Calculated properties

CuAu-I-type GaSb<sub>0.5</sub>As<sub>0.5</sub>, -1.6% biaxial strain in the (110) plane by DFT-PBE → average volume per atom 26.4 Å³/atom
Fe1 La1 O6 Sc2 (space group #155) by SevenNet-0 (machine-learned potential) → average volume per atom 12.8 Å³/atom
NiPtAu2 (space group P-6m2) by DFT-r2SCAN → average volume per atom 15.4 Å³/atom
rorisite (CaFCl) (space group P4/nmm), +3.6% biaxial strain in the (100) plane by DFT-r2SCAN → average volume per atom 18.0 Å³/atom; vs experiment: unstrained CaFCl (P4/nmm): volume = 17.23 Å³/atom (diffraction)
S8 Sn2 Te1 W1 (space group #25) by DFT (LDA) (remark: doubtful: the cells may differ in a second way, such as a distortion that only some of them made, so their differences needn't come from the stated change) → average volume per atom 21.8 Å³/atom
ordered Si<sub>0.5</sub>Ge<sub>2.5</sub>N<sub>4</sub> (space group #82), +2% biaxial strain in the (001) plane by DFT-PBE → average volume per atom 11.5 Å³/atom
Cs4SnPI3 (space group P-6m2), +0.5% uniaxial strain along [0001] by SevenNet-l3i5+D3(BJ) (machine-learned potential) → average volume per atom 54.3 Å³/atom
B2 Co1 Fe2 Pt1 (space group #8) by DFT-PBEsol → average volume per atom 9.6 Å³/atom
Ge2 Se2 Sn1 Te1 (space group #156), +1.5% uniaxial strain along [11-20] by DFT-PBE → average volume per atom 26.7 Å³/atom
ordered Ga<sub>0.25</sub>Al<sub>0.75</sub>As (space group #10), +2% biaxial strain in the (100) plane by GFN1-xTB (tight binding) (remark: doubtful: it relaxed to a cell whose proportions differ from the given one's by over 8%) → average volume per atom 17.9 Å³/atom
CuPt-ordered In<sub>0.5</sub>Al<sub>0.5</sub>P by DFT-PBE → average volume per atom 23.5 Å³/atom
cubic SrTiO<sub>3</sub> by DFT-r2SCAN → average volume per atom 12.0 Å³/atom; vs experiment: volume = 11.85 Å³/atom (diffraction)
Cl3 In2 K1 (space group #71) by DFT-PBEsol → average volume per atom 30.8 Å³/atom
NbAl5 (space group R-3c) by PET-OMat-S (machine-learned potential) → average volume per atom 16.4 Å³/atom
HfZr3O8 (space group I-42m), +1% uniaxial strain along [110] by PET-OMat-S (machine-learned potential) → average volume per atom 11.5 Å³/atom
In1 K1 P2 S7 (space group #5), -3% biaxial strain in the (010) plane by MACE-MPA-0 (machine-learned potential) → average volume per atom 25.5 Å³/atom; vs experiment: unstrained In1 K1 P2 S7 (C2): volume = 24.74 Å³/atom (diffraction)
Al1 Ga1 In1 N3 (space group #156) by DFT-PBEsol → average volume per atom 12.4 Å³/atom
Pb1 Se1 Sn1 Te1 (space group #160) by DFT (LDA) → average volume per atom 28.7 Å³/atom
Al1 In1 O3 (space group #160), -1% biaxial strain in the (11-20) plane by AM05 → average volume per atom 11.0 Å³/atom
Pb2HfTiO6 (space group P4mm) by MACE-MPA-0 (machine-learned potential) → average volume per atom 14.0 Å³/atom
Mg2GeO2S2 (space group Cm) by MACE-MPA-0 (machine-learned potential) → average volume per atom 15.7 Å³/atom
Rb2NaFeF6 (space group Fm-3m) by DFT-PBE → average volume per atom 16.0 Å³/atom; vs experiment: volume = 15.15 Å³/atom (293 K, diffraction)
Br2 Cl1 Cs1 Sn1 (space group #123) by DFT (LDA) → average volume per atom 35.4 Å³/atom
C2 Nb1 W1 (space group #25) by LAK → average volume per atom 11.2 Å³/atom